La3Pd2 (space group #139), on the lattice of La3Cu2; LDA; density of states within about 0.2 eV of the Fermi level 1.080 states/eV per atom
chalcopyrite CdGeAs2 (space group I-42d); HSE06; calculated smallest direct gap 0.477 eV [observed: band gap = 0.57 eV]
CH4 (space group #217), at 1 GPa; r²SCAN+D3(BJ); calculated smallest direct gap 8.698 eV
Ba2PtNiO6 (space group R-3), on the lattice of Sr2PtNiO6; PBEsol; mean distance to the nearest neighbour 2.066 Å; mean distance from the Ba site to its 9 nearest neighbours 2.683 Å
SrLa2S2F4 (space group I4/mmm); HSEsol; calculated band gap 2.6 eV
HCl (space group #221), at 1.5 GPa; PET-OMAD-S (machine-learned potential) (remark: doubtful: it includes the strain energy of another functional's geometry); enthalpy relative to the Pnma structure 1604 meV/atom
PbAl2O4 (space group #11); SevenNet-l3i5+D3(BJ) (machine-learned potential); formation energy -2.5 eV/atom
Ga2Ge2Te7 (space group #12); PET-OMat-S (machine-learned potential); volume 40 Å³/atom